{"formula": "Ba2ZnSi2O7", "sg": "C2/c", "xc": "r²SCAN", "high-frequency dielectric constant ε_∞": 3.01}
{"formula": "CsTaO3", "sg": "R3m", "xc": "r²SCAN", "high-frequency dielectric constant ε_∞": 4.45, "min. optical phonon freq. (Γ point) [cm^-1]": 146, "highest phonon frequency at Γ with the non-analytical term correction [cm^-1]": 721}
{"formula": "zinc-blende CdTe", "sg": "F-43m", "lab value": "electronic permittivity = 7.21", "xc": "r²SCAN", "high-frequency dielectric constant ε_∞": 7.52, "min. optical phonon freq. (Γ point) [cm^-1]": 137, "highest phonon frequency at Γ with the non-analytical term correction [cm^-1]": 163}
{"formula": "indium monobromide", "sg": "Cmcm", "lab value": "electronic permittivity = 6.5", "xc": "r²SCAN", "high-frequency dielectric constant ε_∞": 6.84, "min. optical phonon freq. (Γ point) [cm^-1]": 20, "highest phonon frequency at Γ with the non-analytical term correction [cm^-1]": 139, "mean infrared-active phonon frequency [cm^-1]": 36}
{"formula": "Tl2Se2S", "sg": "Cmc21", "xc": "r²SCAN", "high-frequency dielectric constant ε_∞": 10.16}
{"formula": "hafnium(IV) silicate", "sg": "I41/amd", "lab value": "HfSiO4 (phase not stated): electronic permittivity = 3.8", "xc": "r²SCAN", "high-frequency dielectric constant ε_∞": 3.70, "min. optical phonon freq. (Γ point) [cm^-1]": 144, "highest phonon frequency at Γ with the non-analytical term correction [cm^-1]": 1110, "mean infrared-active phonon frequency [cm^-1]": 286}
{"formula": "Pb3B2O6", "sg": "R-3c", "xc": "r²SCAN", "high-frequency dielectric constant ε_∞": 4.80, "min. optical phonon freq. (Γ point) [cm^-1]": -21, "highest phonon frequency at Γ with the non-analytical term correction [cm^-1]": 1284}
{"formula": "lithium calcium orthosilicate", "sg": "I-42m", "xc": "r²SCAN", "high-frequency dielectric constant ε_∞": 2.90, "min. optical phonon freq. (Γ point) [cm^-1]": 193, "highest phonon frequency at Γ with the non-analytical term correction [cm^-1]": 1002, "mean infrared-active phonon frequency [cm^-1]": 252}
{"formula": "sodium potassium fluorosilicate", "sg": "F-43m", "xc": "r²SCAN", "high-frequency dielectric constant ε_∞": 1.79, "lowest optical phonon frequency [cm^-1]": 71, "highest phonon frequency at Γ with the non-analytical term correction [cm^-1]": 810, "dielectric factor 1/ε∞ − 1/ε0 in the Fröhlich coupling": 0.320}
{"formula": "ZnMgCaN2", "sg": "P-3m1", "xc": "r²SCAN", "high-frequency dielectric constant ε_∞": 6.00, "min. optical phonon freq. (Γ point) [cm^-1]": 113, "highest phonon frequency at Γ with the non-analytical term correction [cm^-1]": 630, "ω_min of the polar optical modes [cm^-1]": 113, "static birefringence": 1.18}
{"formula": "zirconium trisulphide", "sg": "P21/m", "xc": "r²SCAN", "high-frequency dielectric constant ε_∞": 6.61, "min. optical phonon freq. (Γ point) [cm^-1]": 79, "highest phonon frequency at Γ with the non-analytical term correction [cm^-1]": 541, "mean infrared-active phonon frequency [cm^-1]": 245}
{"formula": "CdZnTe2", "sg": "R3m", "xc": "r²SCAN", "high-frequency dielectric constant ε_∞": 7.74}
{"formula": "LiCa2LuSe4", "sg": "Cmmm", "xc": "r²SCAN", "high-frequency dielectric constant ε_∞": 5.48}
{"formula": "double perovskite barium indium tantalate", "xc": "r²SCAN", "high-frequency dielectric constant ε_∞": 4.34, "min. optical phonon freq. (Γ point) [cm^-1]": 68, "highest phonon frequency at Γ with the non-analytical term correction [cm^-1]": 817, "mean infrared-active phonon frequency [cm^-1]": 160}
{"formula": "perovskite GaYO3", "sg": "Pnma", "xc": "r²SCAN", "high-frequency dielectric constant ε_∞": 4.20, "min. optical phonon freq. (Γ point) [cm^-1]": 109, "highest phonon frequency at Γ with the non-analytical term correction [cm^-1]": 676}
{"formula": "PoTe2O6", "sg": "P21/c", "xc": "r²SCAN", "high-frequency dielectric constant ε_∞": 6.27}
{"formula": "SrLiBr3", "sg": "Cmcm", "xc": "r²SCAN", "high-frequency dielectric constant ε_∞": 3.32, "min. optical phonon freq. (Γ point) [cm^-1]": 32, "highest phonon frequency at Γ with the non-analytical term correction [cm^-1]": 331, "mean infrared-active phonon frequency [cm^-1]": 35}
{"formula": "ScCuSeS", "sg": "C2/m", "xc": "r²SCAN", "high-frequency dielectric constant ε_∞": 9.56, "min. optical phonon freq. (Γ point) [cm^-1]": 83, "highest phonon frequency at Γ with the non-analytical term correction [cm^-1]": 342}
{"formula": "ScLaN2", "sg": "R-3m", "xc": "r²SCAN", "high-frequency dielectric constant ε_∞": 12.54}
{"formula": "Cs2TiN2", "sg": "Ibam", "xc": "r²SCAN", "high-frequency dielectric constant ε_∞": 4.92}
{"formula": "dicalcium hexaborate", "sg": "P21/c", "xc": "r²SCAN", "high-frequency dielectric constant ε_∞": 2.75, "min. optical phonon freq. (Γ point) [cm^-1]": 86, "highest phonon frequency at Γ with the non-analytical term correction [cm^-1]": 1474}
{"formula": "LuRb2CsF6", "sg": "P21", "xc": "r²SCAN", "high-frequency dielectric constant ε_∞": 2.08, "min. optical phonon freq. (Γ point) [cm^-1]": 33, "highest phonon frequency at Γ with the non-analytical term correction [cm^-1]": 478}
{"formula": "monoclinic barium bismuth oxide", "sg": "C2/m", "lab value": "electronic permittivity = 5.7", "xc": "r²SCAN", "high-frequency dielectric constant ε_∞": 8.43, "min. optical phonon freq. (Γ point) [cm^-1]": 52, "highest phonon frequency at Γ with the non-analytical term correction [cm^-1]": 526, "mean infrared-active phonon frequency [cm^-1]": 135}
{"formula": "Ni3Cs2S4", "sg": "Fmmm", "xc": "r²SCAN", "high-frequency dielectric constant ε_∞": 6.10, "lowest optical phonon frequency [cm^-1]": 57, "highest phonon frequency at Γ with the non-analytical term correction [cm^-1]": 375, "maximum principal refractive index n_max": 2.68, "average Ni BEC [e]": 0.08}
{"formula": "Ca2TiGeO6", "sg": "P21/m", "xc": "r²SCAN", "high-frequency dielectric constant ε_∞": 4.76, "min. optical phonon freq. (Γ point) [cm^-1]": 137, "highest phonon frequency at Γ with the non-analytical term correction [cm^-1]": 825, "ω_min of the polar optical modes [cm^-1]": 151, "static birefringence": 1.81}
{"formula": "Na3NbO4", "sg": "R3m", "xc": "r²SCAN", "high-frequency dielectric constant ε_∞": 3.02, "lowest optical phonon frequency [cm^-1]": 53, "highest phonon frequency at Γ with the non-analytical term correction [cm^-1]": 816, "dielectric factor 1/ε∞ − 1/ε0 in the Fröhlich coupling": 0.270}
{"formula": "VCu3Te3Se", "sg": "R3m", "xc": "r²SCAN", "high-frequency dielectric constant ε_∞": 9.58, "min. optical phonon freq. (Γ point) [cm^-1]": 64, "highest phonon frequency [cm^-1]": 331}
{"formula": "ZrO(ClO2)2", "sg": "P4bm", "xc": "r²SCAN", "high-frequency dielectric constant ε_∞": 3.09}
{"formula": "calcium silicofluoride", "sg": "R-3", "xc": "r²SCAN", "high-frequency dielectric constant ε_∞": 1.89, "min. optical phonon freq. (Γ point) [cm^-1]": 93, "highest phonon frequency at Γ with the non-analytical term correction [cm^-1]": 838}
{"formula": "tellurium(IV) oxide", "sg": "P212121", "lab value": "TeO2 (alpha, tetragonal paratellurite, P41212): electronic permittivity = 5.38 (single crystal, along c, 300 K, FT-IR reflectance)", "xc": "r²SCAN", "high-frequency dielectric constant ε_∞": 4.79}
{"formula": "Cs2MgF4", "sg": "I4/mmm", "xc": "r²SCAN", "high-frequency dielectric constant ε_∞": 2.32, "min. optical phonon freq. (Γ point) [cm^-1]": 66, "highest phonon frequency at Γ with the non-analytical term correction [cm^-1]": 529}
{"formula": "Sc2CBr2", "sg": "R-3m", "xc": "r²SCAN", "high-frequency dielectric constant ε_∞": 7.25}